Computed values

According to HSEsol+SOC, the (11-20) surface of Ga3AlN4 in R3m (7.9 Å film) has a calculated Eg (direct) of 2.908 eV. Experiment gives Ga3AlN4 (alloy, P63mc) a band gap of 3.95 eV (film, 106 nm, 300 K, spectroscopic ellipsometry).